| compound | symmetry | case | functional | remark | result | measured |
|---|---|---|---|---|---|---|
| rubidium magnesium phosphide Rb4MgP2 | R-3m, no. 166 | - | MACE-MPA-0 (machine-learned potential) | without LO-TO splitting | top optical phonon 441 cm⁻¹ | - |
| TaLaN2S | P4mm, no. 99 | - | SCAN+rVV10 | - | volume 17.8 Å³ per atom | - |
| AuSiAs | R3m, no. 160 | under uniaxial strain of +1.5% in the [11-20] direction | DFT (PBEsol) | - | calculated smallest direct gap 1.118 eV | - |
| BaPt3Cu2 | P6/mmm | - | DFT-LDA | - | lowest optical phonon at the zone centre (negative if imaginary) 68.86 cm⁻¹ | - |
| calcium palladium fluoride CaPdF6 | Fm-3m, no. 225 | - | r²SCAN+SOC | - | calculated smallest direct gap 2.499 eV | - |
| Cs2SrZnBr6 | Fm-3m | - | DFT (PBEsol) | without LO-TO splitting | top optical phonon 179 cm⁻¹ | - |
| NbS | Pm-3m | - | DFT-LDA | - | volume 17.8 Å³ per atom | NbS (P-6m2): volume 15.55 Å³/atom (diffraction) |
| ScHf3Zr2 intermetallic | P-62m, no. 189 | - | r2SCAN meta-GGA | - | density of states within about 0.2 eV of the Fermi level 0.631 states/eV per atom; Drude plasma energy (mean over directions) 3.161 eV; Drude plasma energy (in the basal plane) 3.332 eV; Drude plasma energy (along c) 2.788 eV; resistivity times mean free path, ρλ (mean over directions) 20.94 10⁻¹⁶ Ω m²; resistivity times mean free path, ρλ (in the basal plane) 19.61 10⁻¹⁶ Ω m² | - |
| strontium zinc arsenide Sr2ZnAs2 | P3m1, no. 156 | - | r2SCAN meta-GGA | - | calculated band gap 0.00 eV | - |
| Cs4BaSr3Bi4 | I-42m | - | DFT (PBEsol) | - | volume 49.5 Å³ per atom | - |
| SrNa2GeCl6 | R3, no. 146 | - | evGW0@PBEsol | - | calculated smallest direct gap 6.265 eV | - |
| Sr4GeS5 | I4, no. 79 | at a pressure of 1 GPa | HSE06 hybrid DFT | - | calculated smallest direct gap 3.475 eV | - |